DFT-r2SCAN predicts that CaMn2N2 (space group P-4m2) has a calculated band gap of 0.19 eV.
DFT-r2SCAN predicts that orthorhombic intermetallic GdIr₄Zn (space group Cmmm, no. 65) has a calculated band gap of 0.00 eV.
r2SCAN0 predicts that CrVO4-type GaPO4 (space group Cmcm) has a calculated band gap of 6.80 eV. As measured, GaPO4 (P3121) has a band gap of 7.1 eV.
DFT-r2SCAN predicts that monoclinic HgAl₂O₄ (mercury aluminum oxide) (space group C2/m, no. 12) has a calculated band gap of 3.02 eV.